Calculations on Ti3AuN (Pm-3m, cubic) (ε_biax = +3% in the (001) plane) with r2SCAN+D3(BJ)-ATM yield a volume per atom of 14.4 Å³ per atom.

With rVV10, we obtain for Sb2SeTe2 (C2/m, monoclinic) a volume per atom of 32.2 Å³ per atom. As measured, Sb2SeTe2 (R-3m) has a volume of 30.32 Å³/atom (302 K, diffraction).

Calculations on CdHgZn2Se4 (P3m1, trigonal) with r2SCAN+D3(BJ)+SOC yield a volume per atom of 25.4 Å³ per atom.

With r2SCAN+rVV10, we obtain for NbAu2 (P6/mmm, hexagonal) a volume per atom of 17.2 Å³ per atom. Measurements on it find a volume of 16.69 Å³/atom (diffraction).

Calculations on Pd2Ni2GeSi (P4mm) with hybrid DFT (HSE06) yield a volume per atom of 12.9 Å³ per atom.

Calculations on Zn3CdSSe2Te (P1) with DFT (r2SCAN) yield a volume per atom of 24.7 Å³ per atom.

With DFT (PBEsol), we obtain for Ta3Mn2 (R-3m, rhombohedral) a volume per atom of 14.7 Å³ per atom.

With DFT (r2SCAN), we obtain for NaBi2TaO6 (R3, rhombohedral) a volume per atom of 14.3 Å³ per atom.

Calculations on ordered Ta1.5Nb1.5Pt (Pmm2, orthorhombic) with SOGGA yield a volume per atom of 16.8 Å³ per atom.

With r2SCAN-L, we obtain for Sc3PtGa3Si2 (P-62m) a volume per atom of 16.9 Å³ per atom.

Calculations on Na3Ag2AuF6 (C2/m) (-0.8% biaxial strain in the (001) plane) with MS-PBEl yield a volume per atom of 16.0 Å³ per atom.

Calculations on TaAl3 (tantalum trialuminide) (P4/mmm, tetragonal) with WC yield a volume per atom of 16.5 Å³ per atom. Measurements on TaAl3 (I4/mmm) find a volume of 15.75 Å³/atom (293 K, diffraction).